First-principles data

Calculations on tetragonal Al4 Ga2 P3 Sb3 (P-4m2) (ordering with P-4m2 symmetry, 44% of pairs unlike) with HSE06 hybrid DFT yield a volume of 24 Å³/atom.
Calculations on tetragonal Fe1 In5 Ru4 (P4/mmm) (under 7.5 GPa pressure) with AM05 yield a density of states within about 0.2 eV of the Fermi level of 1.088 states/eV per atom, a spin polarisation near the Fermi level of -26.89 % and a largest spin moment on one atom of 1.961 μB.
With r2SCAN meta-GGA, we obtain for YTaN2O (Fmmm) (on the lattice of LaTaN2O) a theoretical smallest direct gap of 1.476 eV. Measurements on unstrained YTaN2O (alloy, Pnma) find a band gap of 2.1 eV (diffuse reflectance).
Calculations on monoclinic Pt3 S1 Se5 (Cm) with rev-vdW-DF2 yield a formation energy of -0.4 eV/atom.
Calculations on monoclinic Be2 Mg2 S7 Zn3 (Cm) with MACE-MPA-0 (machine-learned potential) yield a formation energy of -1.0 eV/atom.
With DFT (PBE), we obtain for orthorhombic Dy1 Fe25 Pr4 (Cmmm) a lattice constant a of 5.138 Å, a lattice constant b of 44.44 Å and a lattice constant c of 3.920 Å.
With r2SCAN meta-GGA, we obtain for Ni2Al3 (P-3m1) (on the lattice of Rh2Al3) a bulk modulus of 82 GPa.
Calculations on Fe2Mn3Pt2Ni (Pmm2) (-1.5% biaxial strain in the (001) plane) with PBEsol+DMFT yield a largest lasting moment of a d shell in the paramagnet of 3.218 μB and a largest instantaneous moment of a d shell of 3.464 μB.
With r2SCAN meta-GGA, we obtain for trigonal Cr2 Mo1 N4 V1 (P3m1) (ordering with P3m1 symmetry, 4% of pairs unlike) a density of 7.337 g/cm³, a mean distance to the nearest neighbour of 2.055 Å, a lattice constant a of 2.761 Å and a lattice constant c of 21.04 Å.
Calculations on cubic Cs2 F6 Pt1 (Fm-3m) (using the Cs<sub>2</sub>NiF<sub>6</sub> cell parameters) with DFT (PBEsol) yield an electron effective mass of 2.47 m_e.
With r2SCAN meta-GGA, we obtain for monoclinic Rb3 Si1 Te3 (C2/m) (using the K<sub>3</sub>SiTe<sub>3</sub> cell parameters) a shear modulus (Hill average) of 10.66 GPa, a Young's modulus (Hill average) of 27.66 GPa, a Poisson's ratio (Hill average) of 0.298, a longitudinal speed of sound in a polycrystal of 2.973 km/s and a transverse speed of sound in a polycrystal of 1.595 km/s.
With DFT (PBEsol), we obtain for orthorhombic Ag2 Co1 Ge1 Se4 (Pmn2<sub>1</sub>) (+−+− spin arrangement) a density of states within about 0.4 eV of the Fermi level of 0.461 states/eV per atom, a largest spin moment on one atom of 1.833 μB and an energy relative to the parallel start of -43.88 meV per Co atom.
Calculations on trigonal Pt1 Sn2 Ta1 Te8 (P3m1) with r²SCAN+rVV10 yield a density of 7.661 g/cm³, a mean distance to the nearest neighbour of 2.851 Å, a lattice constant a of 4.020 Å, a lattice constant c of 25.31 Å and a mean distance from the Te site to its 3 nearest neighbours of 2.852 Å.
Calculations on orthorhombic As3 In7 N3 Sb1 (Imm2) with r2SCAN meta-GGA yield a volume of 23 Å³/atom.
With r2SCAN meta-GGA, we obtain for NiCo5Ge3 (P63/mcm) (remark: doubtful) a volume of 11 Å³/atom.
Calculations on orthorhombic Ag1 In1 S1 Te1 (I2<sub>1</sub>2<sub>1</sub>2<sub>1</sub>) with MS2 (remark: doubtful: it includes the strain energy of another functional's geometry) yield a formation energy of -0.3 eV/atom.
Calculations on rhombohedral Ag1 Al1 F6 (R-3) (-3% strain along [0001], no Poisson relaxation) with AM05 yield a theoretical band gap of 0.0 eV.
Calculations on monoclinic S1 Se5 W3 (Cm) with EV93 yield a hole mass (harmonic mean over directions) of 0.842 m_e.
With DFT (PBEsol), we obtain for trigonal Be3 Cd3 Se1 Te5 (P3m1) (using the Be<sub>3</sub>Zn<sub>3</sub>SeTe<sub>5</sub> cell parameters) a hole mass (harmonic mean over directions) of 0.369 m_e.
With DFT (PBEsol), we obtain for tetragonal Cu2 Pt1 Ti1 (P4/mmm) (using the TiRu<sub>2</sub>Pt cell parameters) a density of states within about 0.2 eV of the Fermi level of 1.306 states/eV per atom, a mean Fermi velocity of 2.282 10⁵ m/s, a spin polarisation near the Fermi level of 9.21 % and a largest spin moment on one atom of 0.356 μB.
With r²SCAN+rVV10, we obtain for monoclinic O7 Sn8 Te1 (Cm) a volume of 23 Å³/atom.
With r2SCAN meta-GGA, we obtain for tetragonal Ru1 V7 (I4/mmm) a density of states within about 0.2 eV of the Fermi level of 1.085 states/eV per atom.
Calculations on BaIrAlO6 (P-31c) with MS2 (remark: doubtful: it includes the strain energy of another functional's geometry) yield a formation energy of -1.9 eV/atom.
With r²SCAN+SOC, we obtain for Nb8Sn3AuC4 (Imm2) (at 1.5 GPa) a density of states within about 0.4 eV of the Fermi level of 0.481 states/eV per atom.